DFT results

DFT-r2SCAN run on tetragonal AgNb₂Ni₉ [P4/mmm] finished: mean atomic volume = 12.1 A^3/atom
r2SCAN+rVV10 run on BaYMnSe4 [P-1] finished: mean atomic volume = 26.6 A^3/atom
DFT-r2SCAN run on tetragonal NbZn₃Zr₄ [P4/mmm] finished: mean atomic volume = 18.9 A^3/atom
r2SCAN+U run on Sr2NiWO6 [I4/m] finished: mean atomic volume = 12.3 A^3/atom [experiment: volume = 12.22 Å³/atom (diffraction)]
DFT-r2SCAN run on LaPd3Al2 [P6/mmm] finished: mean atomic volume = 18.3 A^3/atom
DFT-r2SCAN run on orthorhombic GdNpOP [Pmc2₁] finished: mean atomic volume = 23.5 A^3/atom
r2SCAN+rVV10 run on C20H8F6O6 [P-1] finished: mean atomic volume = 10.7 A^3/atom [experiment: volume = 11.44 Å³/atom (150 K, diffraction)]
DFT-r2SCAN run on cubic Cu₃O₁₂Pd₄Sr [Im3̄] finished: mean atomic volume = 10.6 A^3/atom
DFT-r2SCAN run on orthorhombic NiPaS₅U₂ [Cmc2₁] finished: mean atomic volume = 20.6 A^3/atom
DFT-r2SCAN run on orthorhombic B₄UW [Pbam] finished: mean atomic volume = 10.6 A^3/atom
DFT-r2SCAN run on tetragonal AuPd₅Pt₄ [P4/mmm] finished: mean atomic volume = 15.3 A^3/atom
r2SCAN+rVV10 run on monoclinic BrClK [C2/m] finished: mean atomic volume = 32.8 A^3/atom
DFT-r2SCAN run on SiO2 [P1] finished: mean atomic volume = 14.8 A^3/atom [experiment: SiO2 (P3121): volume = 12.62 Å³/atom (diffraction)]
DFT-r2SCAN run on orthorhombic Al₅NbSc₆ [Immm] finished: mean atomic volume = 19.6 A^3/atom
DFT-r2SCAN run on tetragonal AgIn₂Pt₉ [P4/mmm] finished: mean atomic volume = 16.0 A^3/atom
DFT-r2SCAN run on orthorhombic N₂PdRhSr₂ [Pmmm] finished: mean atomic volume = 18.6 A^3/atom
DFT-r2SCAN run on orthorhombic Ru₆SbSc₅ [Immm] finished: mean atomic volume = 16.2 A^3/atom
DFT-r2SCAN run on tetragonal Nb₄Ru₅Zn [P4/mmm] finished: mean atomic volume = 15.3 A^3/atom
DFT-r2SCAN run on tetragonal AuLaPdSi₂ [I4̄m2] finished: mean atomic volume = 18.9 A^3/atom
DFT-r2SCAN run on hexagonal Rh₉Sb₃Si₂Y₃ [P6̄2m] finished: mean atomic volume = 17.0 A^3/atom
DFT-r2SCAN run on monoclinic Be₂F₈KSc [C2/m] finished: mean atomic volume = 14.4 A^3/atom
r2SCAN+rVV10 run on cubic La₆SrTe₈ [Fm3̄m] finished: mean atomic volume = 35.9 A^3/atom
DFT-r2SCAN run on tetragonal FePt₂Rh [I4/mmm] finished: mean atomic volume = 14.4 A^3/atom
DFT-r2SCAN run on Fe5NiPt4 [Pmmm] finished: mean atomic volume = 13.4 A^3/atom